DFT results

tetragonal Ba2 O6 Sn1 Zr1 (No. 123), lattice parameters set to Sr<sub>2</sub>ZrSnO<sub>6</sub> values | PBEsol | elastic stiffness coefficient c<sub>33</sub>: 363.2 GPa | elastic stiffness coefficient c<sub>44</sub>: 97.59 GPa
tetragonal Cl1 F4 K1 (No. 140) | PBEsol | elastic stiffness coefficient c<sub>33</sub>: 37.36 GPa | elastic stiffness coefficient c<sub>44</sub>: 9.67 GPa | ν<sub>H</sub>: 0.325 | longitudinal sound velocity v<sub>l</sub> (polycrystalline): 3.618 km s⁻¹ | polycrystalline shear wave velocity: 1.843 km s⁻¹ | θ<sub>D</sub>^el: 240.0 K
Ag3CuCl2Br2 (R-3m) | LDA | elastic stiffness coefficient c<sub>33</sub>: 91.80 GPa | elastic stiffness coefficient c<sub>44</sub>: 22.20 GPa
tetragonal Al1 O4 P1 (No. 82) | PBE | elastic stiffness coefficient c<sub>33</sub>: 62.43 GPa | elastic stiffness coefficient c<sub>44</sub>: 21.10 GPa | ν<sub>H</sub>: 0.083 | longitudinal sound velocity v<sub>l</sub> (polycrystalline): 4.970 km s⁻¹ | polycrystalline shear wave velocity: 3.353 km s⁻¹ | θ<sub>D</sub>^el: 434.3 K; vs measured: Al1 O4 P1 (α-quartz type, P3121): Poisson's ratio 0.09 (298 K, Hill average from single-crystal constants, ultrasonic pulse), longitudinal speed of sound 5.29 km/s (298 K, Hill average from single-crystal constants, ultrasonic pulse), transverse speed of sound 3.55 km/s (298 K, Hill average from single-crystal constants, ultrasonic pulse), Debye temperature 492.5 K (298 K, from elastic constants, ultrasonic pulse)
tetragonal B1 N3 Sc2 (No. 139) | PBE | elastic stiffness coefficient c<sub>33</sub>: 457.9 GPa | elastic stiffness coefficient c<sub>44</sub>: 58.07 GPa
trigonal ordered In<sub>0.5</sub>Al<sub>0.5</sub>N (No. 156) | LDA | elastic stiffness coefficient c<sub>33</sub>: 330.4 GPa | elastic stiffness coefficient c<sub>44</sub>: 62.27 GPa
rhombohedral Ga1 S1 (No. 166) | vdW-DF-cx | elastic stiffness coefficient c<sub>33</sub>: 40.22 GPa | elastic stiffness coefficient c<sub>44</sub>: 12.18 GPa
trigonal Cd1 Hg1 Te3 Zn1 (No. 156) | PBEsol | elastic stiffness coefficient c<sub>33</sub>: 78.28 GPa | elastic stiffness coefficient c<sub>44</sub>: 14.59 GPa | ν<sub>H</sub>: 0.334 | longitudinal sound velocity v<sub>l</sub> (polycrystalline): 3.171 km s⁻¹ | polycrystalline shear wave velocity: 1.582 km s⁻¹ | θ<sub>D</sub>^el: 166.5 K
hexagonal B1 N1 (No. 187) | LDA | elastic stiffness coefficient c<sub>33</sub>: 36.34 GPa | elastic stiffness coefficient c<sub>44</sub>: 7.23 GPa
KO<sub>3</sub>Cl phase II | LDA | elastic stiffness coefficient c<sub>33</sub>: 25.59 GPa | elastic stiffness coefficient c<sub>44</sub>: 19.25 GPa | ν<sub>H</sub>: 0.254 | longitudinal sound velocity v<sub>l</sub> (polycrystalline): 4.247 km s⁻¹ | polycrystalline shear wave velocity: 2.438 km s⁻¹ | θ<sub>D</sub>^el: 329.3 K
hexagonal C1 Ru1 Zr1 (No. 189) | PBE | elastic stiffness coefficient c<sub>33</sub>: 380.7 GPa | elastic stiffness coefficient c<sub>44</sub>: 135.1 GPa
NbN (I41md) | PBEsol | elastic stiffness coefficient c<sub>33</sub>: 654.4 GPa | elastic stiffness coefficient c<sub>44</sub>: 227.8 GPa | ν<sub>H</sub>: 0.204 | longitudinal sound velocity v<sub>l</sub> (polycrystalline): 8.981 km s⁻¹ | polycrystalline shear wave velocity: 5.475 km s⁻¹ | θ<sub>D</sub>^el: 818.3 K; vs measured: NbN (hexagonal epsilon-NbN, P63/mmc): Poisson's ratio 0.272 (ceramic, 300 K, ultrasonic interferometry), longitudinal speed of sound 8.77 km/s (ceramic, 300 K, ultrasonic interferometry), transverse speed of sound 4.91 km/s (ceramic, 300 K, ultrasonic interferometry), Debye temperature 738 K (ceramic, 300 K, from elastic constants, ultrasonic interferometry)
Ga3NAs2 (P3m1) | PBEsol | elastic stiffness coefficient c<sub>33</sub>: 180.2 GPa | elastic stiffness coefficient c<sub>44</sub>: 39.58 GPa | ν<sub>H</sub>: 0.300 | H<sub>V</sub> (empirical estimate): 5.787 GPa | longitudinal sound velocity v<sub>l</sub> (polycrystalline): 4.936 km s⁻¹ | polycrystalline shear wave velocity: 2.639 km s⁻¹
tetragonal F1 N1 Sr1 Zn1 (No. 129) | PBEsol | elastic stiffness coefficient c<sub>33</sub>: 157.4 GPa | elastic stiffness coefficient c<sub>44</sub>: 13.46 GPa | ν<sub>H</sub>: 0.350 | longitudinal sound velocity v<sub>l</sub> (polycrystalline): 4.745 km s⁻¹ | polycrystalline shear wave velocity: 2.281 km s⁻¹ | θ<sub>D</sub>^el: 317.4 K
hexagonal F6 Rb2 Th1 (No. 189) | r²SCAN | elastic stiffness coefficient c<sub>33</sub>: 125.4 GPa | elastic stiffness coefficient c<sub>44</sub>: 15.98 GPa | ν<sub>H</sub>: 0.312 | longitudinal sound velocity v<sub>l</sub> (polycrystalline): 3.684 km s⁻¹ | polycrystalline shear wave velocity: 1.927 km s⁻¹ | θ<sub>D</sub>^el: 248.0 K
rhombohedral ordered In<sub>0.5</sub>Ga<sub>0.5</sub>Se (No. 160) | r²SCAN+D3(BJ) | elastic stiffness coefficient c<sub>33</sub>: 43.13 GPa | elastic stiffness coefficient c<sub>44</sub>: 12.69 GPa | ν<sub>H</sub>: 0.243
trigonal As2 Ga1 In1 N4 (No. 156) | PBE | elastic stiffness coefficient c<sub>33</sub>: 171.3 GPa | elastic stiffness coefficient c<sub>44</sub>: 51.92 GPa | ν<sub>H</sub>: 0.386
3R-WS<sub>2</sub> | PBE+D3(BJ) | elastic stiffness coefficient c<sub>33</sub>: 60.35 GPa | elastic stiffness coefficient c<sub>44</sub>: 22.49 GPa | ν<sub>H</sub>: 0.203
La2GeBr2 (R-3m) | rev-vdW-DF2 | elastic stiffness coefficient c<sub>33</sub>: 27.29 GPa | elastic stiffness coefficient c<sub>44</sub>: 9.51 GPa | ν<sub>H</sub>: 0.263
tetragonal ordered AlSb<sub>0.5</sub>As<sub>0.5</sub> (No. 115), lattice parameters set to Ga<sub>2</sub>SbAs values | PBEsol | elastic stiffness coefficient c<sub>33</sub>: 96.07 GPa | elastic stiffness coefficient c<sub>44</sub>: 42.58 GPa | longitudinal sound velocity v<sub>l</sub> (polycrystalline): 5.215 km s⁻¹ | polycrystalline shear wave velocity: 2.858 km s⁻¹ | θ<sub>D</sub>^el: 322.0 K
trigonal ordered Ga<sub>0.5</sub>Al<sub>0.5</sub>Sb (No. 156) | PBEsol | elastic stiffness coefficient c<sub>33</sub>: 112.2 GPa | elastic stiffness coefficient c<sub>44</sub>: 22.86 GPa
trigonal Pb1 Pt1 S4 (No. 164) | optB88-vdW | elastic stiffness coefficient c<sub>33</sub>: 33.59 GPa | elastic stiffness coefficient c<sub>44</sub>: 10.86 GPa | ν<sub>H</sub>: 0.289
wurtzite Si<sub>0.5</sub>Ge<sub>0.5</sub> | PBEsol | elastic stiffness coefficient c<sub>33</sub>: 191.4 GPa | elastic stiffness coefficient c<sub>44</sub>: 44.92 GPa | ν<sub>H</sub>: 0.215 | H<sub>V</sub> (empirical estimate): 8.613 GPa | longitudinal sound velocity v<sub>l</sub> (polycrystalline): 6.312 km s⁻¹ | polycrystalline shear wave velocity: 3.801 km s⁻¹
wurtzite GaP (P63mc) | PBE | elastic stiffness coefficient c<sub>33</sub>: 174.0 GPa | elastic stiffness coefficient c<sub>44</sub>: 41.57 GPa | ν<sub>H</sub>: 0.227 | H<sub>V</sub> (empirical estimate): 7.632 GPa | longitudinal sound velocity v<sub>l</sub> (polycrystalline): 5.976 km s⁻¹ | polycrystalline shear wave velocity: 3.551 km s⁻¹; vs measured: GaP (F-43m): Knoop hardness 950 kgf/mm², or 9.32 GPa (25 g load, orientation-dependent), longitudinal speed of sound 6.32 km/s (298 K), transverse speed of sound 3.75 km/s; GaP (zincblende, F-43m): Poisson's ratio 0.307